Simulation summary

DFT-LDA predicts that AgTaO3 (space group Pm-3m) has a computed E_g (direct) of 2.073 eV. r2SCAN meta-GGA predicts that orthorhombic Ti2ZrPb3O9 (space group Cmmm) has a computed E_g (direct) of 2.493 eV. mBJ predicts that tetragonal SnHfMg2O6 (space group I4/m) has a computed E_g (direct) of 4.519 eV. HSE06@PBE predicts that orthorhombic TaAsO5 (space group Pnma) has a computed E_g (direct) of 4.925 eV. DFT (PBE) gives tetragonal ordered Hf0.5Ti0.5O2 (space group P-421m) (biaxially strained by +2.4% in the (001) plane) a computed E_g (direct) of 2.503 eV. HSE06 hybrid DFT predicts that monoclinic BiSbSe3 (space group Cm) (remark: doubtful: the step to a band edge, which was taken from another method's bands, may not hold here) has a computed E_g (direct) of 0.641 eV. In the lab, WSSe (alloy, P63/mmc) shows an optical gap of 1.77 eV (1 layer, micro-photoluminescence peak). DFT-LDA predicts that hexagonal WSSe (space group P-6m2) has a computed E_g (direct) of 1.024 eV. PBE0@PBE predicts that a nanosheet of Bi5SbSeTe8 (uniaxially strained by -0.75% along a shortest lattice vector) has a computed E_g (direct) of 2.113 eV. DFT (PBE) predicts that BaPbHf2O6 (space group P4/mmm) has a computed E_g (direct) of 3.609 eV. DFT (PBEsol) gives a nanosheet of GeBiSbTe4 (strained +2% along both in-plane axes) a computed E_g (direct) of 0.491 eV. In experiments on unstrained MgO (Fm-3m), the band gap is 7.7 eV (approximate). DFT (PBEsol) predicts that B4 MgO (cell parameters taken from ZnO) has a computed E_g (direct) of 3.575 eV. DFT (PBEsol) predicts that cubic PbBrI (space group F-43m) (at 4 gigapascals) has a computed E_g (direct) of 2.458 eV. PBE0@PBE gives trigonal Ga2In2SSe3 (space group P3m1) (biaxially strained by -2% in the (0001) plane) a computed E_g (direct) of 2.191 eV. Measurements on InS (Pnnm) find a smallest direct gap of 2.44 eV (single crystal, 300 K, optical measurements). HSE06 hybrid DFT predicts that InS (space group I4/mcm) has a computed E_g (direct) of 0.700 eV. HSE06@PBE gives Ga2Al3Sb5 (space group Cm) (-4.5% biaxial strain in the (001) plane, other dimensions held) a computed E_g (direct) of 1.751 eV. PW91 predicts that rhombohedral VCo3Li2O8 (space group R-3m) has a computed E_g (direct) of 0.255 eV.